compound	space group	system	measured	method	remark	result
skutterudite LaRu$_{4}$Sb$_{12}$	-	-	C11 167.6 GPa (single crystal, 77 K, ultrasound)	revPBE+D3	-	isotropic modulus of rigidity 54.3 GPa; isotropic Young's modulus 140 GPa; Poisson's ratio (polycrystalline average) 0.289; C$_{11}$ 219 GPa; C$_{12}$ 56.5 GPa; C$_{13}$ 56.5 GPa
BaV$_{2}$O$_{5}$(SeO$_{3}$)	Pnma	-	a = 13.929, b = 5.379, c = 8.985 Å (296 K, diffraction, on the paper's own axes)	BEEF-vdW	-	unit cell dimension a 14.251 Å; b lattice parameter 5.453 Å; c-axis lattice parameter 9.411 Å
hcp Zn	P6$_{3}$/mmc	-	C33 61.6 GPa, C44 38.3 GPa (hcp, single crystal, 298 K), C66 63.6 GPa (hcp, 295 K)	optB86b-vdW	-	C$_{33}$ 61.0 GPa; C$_{44}$ 32.0 GPa; C$_{66}$ 68.2 GPa
Ca$_{2}$AlTaO$_{6}$	P2$_{1}$/c	-	-	revPBE+D3	-	formation energy from the elements -3.09 eV atom⁻¹
CdI2-type VCl$_{2}$	-	-	-	rev-vdW-DF2	in its own antiferromagnetic order	total magnetic moment per atom 0.00 Bohr magnetons per atom
Bi$_{2}$Ge$_{3}$O$_{9}$	P6$_{3}$/m	-	-	B3LYP	-	calculated direct band gap 4.98 eV
Ni$_{2}$TiAl	Fm-3m	-	a = 5.87 Å (Cu2AlMn type (L21))	DFT-PBEsol	-	unit cell dimension a 5.828 Å
TmPt$_{2}$	Fd-3m	-	-	SCAN	-	formation energy from the elements -1.33 eV atom⁻¹
titanite-type CaSi$_{2}$O$_{5}$	-	-	-	PBE+D3	-	isotropic modulus of rigidity 68.7 GPa; isotropic Young's modulus 181 GPa; Poisson's ratio (polycrystalline average) 0.320; C$_{11}$ 256 GPa; C$_{12}$ 85.8 GPa; C$_{13}$ 88.7 GPa
Ru$_{2}$TiSi	Fm-3m	-	a = 5.96 Å (L2_1, powder, XRD Rietveld refinement)	DFT-r2SCAN	-	unit cell dimension a 5.968 Å
K$_{2}$Cd(CN)$_{4}$	Fd-3m	-	-	HSE06+D3	-	isotropic modulus of rigidity 2.64 GPa; isotropic Young's modulus 7.54 GPa; Poisson's ratio (polycrystalline average) 0.427; C$_{11}$ 22.2 GPa; C$_{12}$ 14.6 GPa; C$_{13}$ 14.6 GPa
Pb$_{5}$S$_{2}$I$_{6}$	C2/m	-	optical gap 2.0 eV (approximate value, reflection spectra)	B3LYP	it relaxed far from the starting structure	calculated direct band gap 3.15 eV
NaCl-type CaTe	-	-	bulk modulus 42 GPa (rock-salt)	revTPSS	-	compression modulus 38 GPa
rock-salt YS	Fm-3m	-	a = 5.466 Å	DFT-r2SCAN	-	unit cell dimension a 5.527 Å
Er-211 (BaEr$_{2}$CuO$_{5}$)	-	-	-	DFT-HSE06	4f moments left out	spin moment at the Cu site 0.71 μ_B
CsErZnTe$_{3}$	Cmcm	using the r2SCAN-rVV10 relaxed structure	band gap 2.12 eV (orthorhombic, approximate)	B3LYP	4f levels left out	calculated direct band gap 2.51 eV
rock-salt CaSe	-	-	-	RPBE	-	isotropic modulus of rigidity 29.8 GPa; isotropic Young's modulus 72.7 GPa; Poisson's ratio (polycrystalline average) 0.220; C$_{11}$ 91.3 GPa; C$_{12}$ 19.3 GPa; C$_{13}$ 19.3 GPa
Sc$_{5}$Sn$_{3}$	P6$_{3}$/mcm	-	-	LAK	-	total magnetic moment per atom 0.00 Bohr magnetons per atom
hcp Mg	P6$_{3}$/mmc	-	shear modulus 17.3 GPa (A3, 298 K), Young's modulus 44.7 GPa (hexagonal, 298 K), Poisson's ratio 0.29 (>99% pure), C11 59.7 GPa (experimental value quoted from the AIP Handbook), C12 25.9 GPa (hcp, single crystal, 298 K, adiabatic), C13 21.4 GPa (single crystal, 298 K, adiabatic, ultrasonic pulse)	DFT-PBEsol	-	isotropic modulus of rigidity 19.1 GPa; isotropic Young's modulus 49.0 GPa; Poisson's ratio (polycrystalline average) 0.283; C$_{11}$ 63.5 GPa; C$_{12}$ 28.5 GPa; C$_{13}$ 21.7 GPa
RbPb$_{2}$Br$_{5}$	I4/mcm	-	-	r2SCAN0	-	formation energy from the elements -1.38 eV atom⁻¹
Er	P63/mmc	-	bulk modulus 46.7 GPa (hexagonal, single crystal, 123 K, adiabatic, from single-crystal elastic constants, Voigt average)	PET-OMat, Reuss's bound at 300 K, on a structure that the potential relaxed and DFT didn't	-	compression modulus 37 GPa
Li$_{2}$TiGeO$_{5}$	P4/nmm	-	-	DFT-PBEsol	of the electrons alone, at long wavelengths	refractive index (RI) 1.94; birefringence Δn 0.0905
calciotantite (CaTa$_{4}$O$_{11}$)	-	-	volume 12.84 Å³/atom (diffraction)	revPBE	-	volume per atom 13.4 Å³ per atom
La10OSe14	I41/acd	-	-	PBE0	-	calculated direct band gap 3.01 eV